Simulation summary

Task: estimate the GFN1-xTB (tight binding) result for Ga3PAs2 (Cmc21).
Answer: volume per atom 23.5 Å³ per atom

Task: estimate the DFT-PBE result for InGa2AlSb4 (No. 160).
Answer: volume per atom 31.7 Å³ per atom

Task: estimate the DFT-PBE result for RuCoAl2 (No. 225).
Answer: volume per atom 12.6 Å³ per atom

Q: What does DFT-PBE give for ordered Ge0.5Sn0.5O2 (No. 113)?
A: The volume per atom is 11.4 Å³ per atom.

Task: estimate the r2SCAN+rVV10 result for ordered Hf0.25Zr0.75O2 (No. 115).
Answer: volume per atom 11.1 Å³ per atom

Q: What does DFT (LDA) give for TiMoCo (No. 46)?
A: The volume per atom is 13.4 Å³ per atom.

Experiment gives CsPbBr3 (Pm-3m) a volume of 40.45 Å³/atom (diffraction).
Q: What does DFT-r2SCAN give for cubic cesium lead tribromide (No. 221)?
A: The volume per atom is 42.0 Å³ per atom.

Q: What does PET-OMat-S (machine-learned potential) give for InGa3P3As (No. 8) (-3% (001) biaxial strain)?
A: The volume per atom is 22.0 Å³ per atom.